Calculated properties

When rocksaline MgMoN2 is calculated with PET-OMat-S (machine-learned potential), the volume is 9.8 Å³/atom. Experiment gives MgMoN2 (P63/mmc) a volume of 9.68 Å³/atom (298 K, diffraction).

When orthorhombic Pb2HgS3 in Immm, orthorhombic is calculated with vdW-DF-C09, the volume is 24.4 Å³/atom.

When tetragonal VPt2Ge in I4/mmm, tetragonal is calculated with LDA (VWN) (remark: not the ground state), the net magnetic moment is 0.26 μB/atom.

When tetragonal CsKSe in P4/nmm, tetragonal is calculated with SevenNet-0 (machine-learned potential), the volume is 41.1 Å³/atom.